Simulation summary

PBE+D3(BJ) predicts that selenium (Se) [No. 152] (+3% biaxial strain in the (0001) plane) has an a of 4.188 Å, a length of lattice vector c of 5.053 Å, a volumetric mass density of 5.126 g/cm³, an average nearest-neighbor distance ⟨dNN⟩ of 2.427 Å, a shortest bond length from Se to its first coordination sphere of 2.427 Å and a longest Se bond length in the first coordination shell of 2.427 Å. In the lab, unstrained Se (P3121) shows a = 4.364 Å (300 K). In the lab, unstrained Se (gray (metallic), hexagonal, P3121) shows a density of 4.81 g/cm³ (293 K). SevenNet-l3i5 (machine-learned potential) predicts that ordered Hf₀.₇₅Zr₀.₂₅O₂ [No. 111] has a V/N of 11.4 Å³/atom. DFT-PBE predicts that AgInO [No. 67] (remark: doubtful: it relaxed to a cell whose proportions differ from the given one's by over 8%) has an E_f of -0.32 eV atom⁻¹. GW (G₀W₀@LDA) predicts that zinc-blende ZnS (+2% biaxial strain in the (001) plane) has a calculated lowest direct bandgap of 3.208 eV. In experiments on unstrained ZnS (zincblende, F-43m), the band gap is 3.54 eV (300 K, direct). PET-OMat-S (machine-learned potential) predicts that Ni3Ag3Sn2 [Pm] (+1.2% biaxial strain in the (001) plane) has an elastic strain energy of 2.031 meV per atom and a mean in-plane normal stress in the tension-positive convention of 1.605 GPa. DFT (LDA) gives PdPtCo2O4 [C2/m] (-2% biaxial strain in the (010) plane) a V/N of 9.6 Å³/atom. WC gives Zn₂Mg₆BN [No. 123] a DOS within ~0.2 eV of EF of 0.421 states/eV per atom. DFT-PBEsol gives hexagonal close-packed silver (+2.4% biaxial strain in the (10-10) plane, other dimensions held) a lowest q = 0 optical phonon frequency ν_opt (minus sign if imaginary) of 61.25 cm-1. DFT-PBEsol predicts that ZnC2Se2 [Pc] has a shortest bond length from Zn to its first coordination sphere of 2.122 Å and a longest Zn bond length in the first coordination shell of 2.510 Å. PET-OMat-S (machine-learned potential) gives trinickel tetrasulfide (Ni₃S₄) [No. 227] a V/N of 15.0 Å³/atom. Experimentally, it has a volume of 16.05 Å³/atom (diffraction). PBE+D3(BJ) predicts that 1T-hafnium disulfide [No. 164] (+1% biaxial strain in the (0001) plane) has a lattice strain perpendicular to the (0001) planes of -0.406 %. DFT-HSE06 predicts that ordered InP₀.₄As₀.₆ [No. 44] has a calculated lowest direct bandgap of 0.707 eV. In experiments on InP0.4As0.6 (alloy, F-43m), the band gap is 0.79 eV (film, 77 K, photoluminescence). DFT-PBE gives Pb2HfTiO6 [P4mm] an E_f of -2.44 eV atom⁻¹. PBE+D3(BJ) predicts that ordered VS₀.₅Se₁.₅ [No. 156] (+2% biaxial strain in the (0001) plane) has a magnetic moment per atom of 0.28 Bohr magnetons per atom. DFT-PBEsol predicts that rutile-type nickel fluoride (+1% biaxial strain in the (001) plane) (remark: doubtful) has a V/N of 10.7 Å³/atom. Experiment gives unstrained NiF2 (P42/mnm) a volume of 11.12 Å³/atom (diffraction). PET-OMat-S (machine-learned potential) gives CrLiSSe [No. 160] (remark: without LO-TO splitting) a maximum zone-center phonon frequency (no LO-TO splitting) of 304 cm-1. HSE06@PBE gives ZnCd₃Mg₂Te₆ [No. 21] a calculated lowest direct bandgap of 1.994 eV. DFT-PBE gives ZrTi₂Sr₃O₉ [No. 123] a volumetric mass density of 5.042 g/cm³, an average nearest-neighbor distance ⟨dNN⟩ of 2.142 Å, an a of 4.036 Å, a length of lattice vector c of 12.01 Å and a mean Zr-site bond distance (CN = 6) of 2.054 Å. revPBE gives WMoO6 [Cmm2] (remark: doubtful: it includes the strain energy of another functional's geometry) an E_f of -1.92 eV atom⁻¹. SCAN gives rutile niobium dioxide a DOS within ~0.2 eV of EF of 0.472 states/eV per atom. MACE-MPA-0+D3(BJ) (machine-learned potential) predicts that Ta₂LiAgO₆ [No. 65] has a Hill-averaged shear modulus GH of 92.39 GPa, a VRH-averaged elastic modulus E of 233.8 GPa, a Voigt-Reuss-Hill Poisson ratio ν_VRH of 0.265, a longitudinal sound velocity vl (polycrystalline) of 6.031 km s⁻¹, a S-wave velocity of the polycrystalline material of 3.409 km s⁻¹ and a θD from elastic constants of 493.6 K. DFT-PBE predicts that NaLiH2 [P4/mmm] (+1% biaxial strain in the (001) plane) has an average electron effective mass of 0.47 m_e. DFT-PBE gives antiperovskite GaFe₃N (spins alternating (111) planes) a V/N of 10.9 Å³/atom. DFT-PBE predicts that ZrTiO4 [I-4m2] (-1% biaxial strain in the (001) plane) has an average electron effective mass of 0.79 m_e. DFT (LDA) gives boron nitride (BN) [No. 194] (started as NiAs type) (remark: doubtful: it includes the strain energy of another functional's geometry) an E_f of -0.09 eV atom⁻¹. Experiment gives BN (hexagonal, P63/mmc) a formation enthalpy of -253.9 kJ/mol (298 K). PET-OMat-S (machine-learned potential) predicts that NbTa₃TiC₅ [No. 160] has a V/N of 11.1 Å³/atom. MACE-MPA-0 (machine-learned potential) gives GeC₂O₆ [No. 5] an E_f of -1.25 eV atom⁻¹. DFT-PBEsol predicts that ScYSi₂O₇ [No. 5] (+1% uniaxial strain along [100]) has a lowest q = 0 optical phonon frequency ν_opt (minus sign if imaginary) of 122.5 cm-1, a direction-averaged optical dielectric constant of 3.465 and a static refractive index n(0) averaged over directions of 1.861. DFT-PBEsol gives MgRb₂C₂O₆ [No. 166] a V/N of 13.0 Å³/atom. DFT-PBEsol gives tin disulfide (SnS₂) [No. 136] a lowest q = 0 optical phonon frequency ν_opt (minus sign if imaginary) of -97.91 cm-1. DFT (LDA) predicts that Hg₆S₂Se₃Te [No. 156] (-2% biaxial strain in the (0001) plane) has a V/N of 27.0 Å³/atom. DFT-PBEsol predicts that an isolated sheet of boron antimonide (BSb) (+1% biaxial strain in its plane) (remark: without LO-TO splitting) has a maximum zone-center phonon frequency (no LO-TO splitting) of 689 cm-1.